Al7PAs6 [R3m] by DFT (LDA) (remark: doubtful: it includes the strain energy of another functional's geometry) -> energy of formation -0.51 eV/atom
Li4NCl [R-3m], +1.5% biaxial strain in the (10-10) plane by PET-OMat-S+D3(BJ) (machine-learned potential) -> energy relative to the unstrained cell 1.613 meV/atom, mean in-plane stress, positive in tension 1.456 GPa
CaYLi2Sn2 [P-3m1] by rev-vdW-DF2 -> volume 24.6 Å³/atom
NiMoF6 [R-3], +2.4% [0001] uniaxial strain, lateral dimensions fixed by hybrid DFT (HSE06) -> calculated band gap 2.33 eV
AuSnBi [P-43m], constrained to the AgSnBi lattice by DFT (r2SCAN) (remark: doubtful) -> density of states within about 0.4 eV of the Fermi level 0.489 states/eV per atom
HgMg7S6Se2 [P3m1] by hybrid DFT (HSE06) -> mean electron mass 0.31 m_e
TiSe2 [P4_2/mnm] by DFT (LDA) -> calculated band gap 0.00 eV; vs measured: TiSe2 (1T, normal (undistorted) phase, P-3m1): band gap = 0.08 eV (single crystal, ARPES)
Ta2In2O2BrCl7 [P1] by rev-vdW-DF2 -> calculated smallest direct gap 1.367 eV
SnSeO5 [C2/c] by DFT (r2SCAN) -> energy of formation -1.08 eV/atom
TaNbC2 [P-6m2], external pressure of 10 GPa by PET-OMAD-S (machine-learned potential) (remark: without LO-TO splitting) -> top optical phonon 769 cm-1
Ca2MoRuO6 [C2/m] by DFT (r2SCAN) -> energy of formation -2.33 eV/atom
Ni4AgSe8 [F-43m] by DFT-PBEsol -> volume 19.6 Å³/atom